DFT results

1. AuCuSb2 (P-3m1), (10-10) surface, 15.1 Å film: GGA-PBEsol density of states within about 0.2 eV of the Fermi energy 0.332 states/eV per atom
2. HfSeTe (P3m1), sheet, 1 layer: optB86b-vdW density of states within about 0.2 eV of the Fermi energy 0.205 states/eV per atom
3. ordered W₀.₅Mo₀.₅ (1 1 0) surface (Cmme), 5.1 Å thick film: PBE+rVV10L density of states within about 0.2 eV of the Fermi energy 1.030 states/eV per atom
4. CoCuGaAs (Pmn21), (010) surface, 11.5 Å film: r²SCAN density of states within about 0.2 eV of the Fermi energy 0.538 states/eV per atom
5. hcp scandium (0001) surface, 7.6 Å thick film: GGA-PBE density of states within about 0.2 eV of the Fermi energy 2.583 states/eV per atom
6. IrPd2NiGe2 (P-4m2): GGA-PBEsol density of states within about 0.2 eV of the Fermi energy 0.377 states/eV per atom
7. CoNiSi₂ (1 1 0) surface (Pmc2₁), 8.2 Å thick film: GGA-PBE density of states within about 0.2 eV of the Fermi energy 0.418 states/eV per atom
8. CoPtSi₄ (112̄0) surface (R3̄m), 7.8 Å thick film: LDA density of states within about 0.2 eV of the Fermi energy 0.423 states/eV per atom
9. awaruite (Ni₃Fe), (1 1 1)-oriented surface, 4.1 Å thick film: BLYP density of states within about 0.2 eV of the Fermi energy 1.183 states/eV per atom, spin polarisation of the electronic states near the Fermi level -67.99 %, largest on-site spin moment 2.865 Bohr magnetons
10. dhcp cobalt: r²SCAN density of states within about 0.2 eV of the Fermi energy 0.682 states/eV per atom, average Fermi velocity 4.081 10⁵ m/s, spin polarisation of the electronic states near the Fermi level -63.84 %, largest on-site spin moment 1.830 Bohr magnetons [experiment: Co (phase not stated): ordered moment 1.71 μB (for Co, spin moment, 3d plus 4s, neutron diffraction)]
11. HfTiSi2 (P21/m), (010) surface, 3.7 Å film: LDA density of states within about 0.2 eV of the Fermi energy 0.745 states/eV per atom
12. AuInSn, film with its surfaces parallel to the (110) planes, approximately 9 Å thick: GGA-PBE (remark: doubtful) density of states within about 0.2 eV of the Fermi energy 0.509 states/eV per atom
13. FeCoO₄ (P2/m), 2D sheet, 2L: PBE+D3(BJ) density of states within about 0.2 eV of the Fermi energy 0.601 states/eV per atom, spin polarisation of the electronic states near the Fermi level -87.98 %, largest on-site spin moment 2.037 Bohr magnetons
14. Zr₂WTiSe₈ (P2/m), 2D sheet, 2L: rev-vdW-DF2 density of states within about 0.2 eV of the Fermi energy 0.539 states/eV per atom
15. MnP (Pnma): RPBE density of states within about 0.2 eV of the Fermi energy 0.539 states/eV per atom, spin polarisation of the electronic states near the Fermi level -43.81 %, largest on-site spin moment 1.425 Bohr magnetons [experiment: ordered moment 1.3 μB (for Mn)]
16. D019 Fe₃Ge (0001) surface (P6₃/mmc), 6.2 Å thick film: LDA density of states within about 0.2 eV of the Fermi energy 1.059 states/eV per atom, spin polarisation of the electronic states near the Fermi level -15.18 %, largest on-site spin moment 2.093 Bohr magnetons
17. diyttrium carbide electride (112̄0) surface (R3̄m), 5.3 Å thick film: r²SCAN+rVV10 density of states within about 0.2 eV of the Fermi energy 0.932 states/eV per atom
18. L11 PtPd (112̄0) surface (R3̄m), 6.9 Å thick film: GGA-PBEsol density of states within about 0.2 eV of the Fermi energy 1.820 states/eV per atom
19. L12 ScIr₃ (1 1 1) surface (Pm3̄m), 6.7 Å thick film: GGA-PBE density of states within about 0.2 eV of the Fermi energy 0.965 states/eV per atom
20. δ1-molybdenum mononitride (112̄0) surface, 8.6 Å thick film: PW91 density of states within about 0.2 eV of the Fermi energy 0.622 states/eV per atom
21. CuSnO₂ (P4mm), 2D sheet, 3L: LDA+U (remark: doubtful) density of states within about 0.2 eV of the Fermi energy 0.356 states/eV per atom
22. CaIn2 (P63/mmc), (11-20) surface, 4.9 Å film: GGA-PBEsol (remark: doubtful) density of states within about 0.2 eV of the Fermi energy 0.789 states/eV per atom
23. cerium tritelluride (CeTe₃) (Cmcm): LDA density of states within about 0.2 eV of the Fermi energy 2.745 states/eV per atom, spin polarisation of the electronic states near the Fermi level 86.92 %, largest on-site spin moment 0.667 Bohr magnetons
24. TiMo₄ (0 1 0) surface (Fmmm), 4.5 Å thick film: GGA-PBE density of states within about 0.2 eV of the Fermi energy 1.336 states/eV per atom